Calculated properties

- BiSbTeSe2 in R3m: GGA-PBE calculated direct gap Eg^dir 0.65 eV; vs lab value: BiSbTeSe2 (alloy, R-3m): band gap 0.26 eV (5 K, onset of infrared transmittance)
- Fe2B2O5 in P-1, triclinic: r2SCANh calculated direct gap Eg^dir 2.47 eV; vs lab value: band gap 3.6 eV (absorption edge from diffuse reflectance)
- CaGa2O4 in Pna21, orthorhombic: PBE0 calculated direct gap Eg^dir 5.58 eV
- antifluorite Na2Te: B3LYP calculated direct gap Eg^dir 3.23 eV